Computed values

formula  symmetry  observed  theory  calculated energy band gap [eV]
MnMgCs2Cl6  Fm-3m, no. 225  -  HSE06  5.1
Cs2NbCl4F2  I4/mmm  -  HSE06  2.6
alpha-eucryptite (LiAlSiO4)  R3  -  HSE06  7.0
TiCs2I2Br4  I4/mmm, no. 139  TiCs2I2Br4 (alloy, Fm-3m): optical gap = 1.13 eV (indirect optical onset)  HSE06  2.1
HfSc8  I4/mmm, no. 139  -  r2SCAN  0.0
Cu2Co2Ca3As4  P-3m1, no. 164  -  HSE06  0.0
Na2BSO4F3  P-1, no. 2  -  r2SCAN  6.8
MgSrBaF6  P-31c, no. 163  -  HSE06  8.5
TaRhBa2O6  P6_3/mmc, no. 194  -  HSE06  3.7
alpha-Y2Si2O7  -  -  HSE06  6.5
PuMn3Ba4O12  C2/m, no. 12  -  HSE06  2.8
K3Mg(CO3)(PO4)  Pmmn  -  HSE06  6.6
SnRu2Mg  Fm-3m, no. 225  -  HSE06  0.0
Ba4Sb2SiSe11  Cmc2_1, no. 36  band gap = 1.43 eV (orthorhombic)  r2SCAN+rVV10  1.2
C-type CrP3O9  -  -  HSE06  5.2
Cs2ReO2S2  C2/c  -  HSE06  1.7
C22H18Cl2N2Pd  P-1, no. 2  -  HSE06  3.9
C2H9N4O4PS  P-1, no. 2  -  HSE06  4.5
monoclinic perovskite VLaO3  -  VLaO3 (Pnma): optical gap = 1.0 eV (indirect absorption edge, approximate)  HSE06  2.7
MnHgS2  R-3m, no. 166  -  HSE06  0.1
V2AmO5  Pmmn, no. 59  -  r2SCAN+U  0.1
Pd2MnTe3  P2_1/m, no. 11  -  r2SCAN+rVV10  0.0
MgTaTeO6  P-31c  -  HSE06  0.7
HfSrNa2S4  P2/m, no. 10  -  HSE06  2.2